Simulation summary

DFT (r2SCAN) predicts that TbAl₂Ge₂ in P-3m1 has a V/N of 20.7 Å^3/atom. When it is measured, the volume is 20.72 Å³/atom (diffraction).

DFT (r2SCAN) predicts that Zr₂MnFe in P4/mmm has a minimum Zr–Fe interatomic distance of 2.85 Å and a minimum Zr–Mn interatomic distance of 2.85 Å.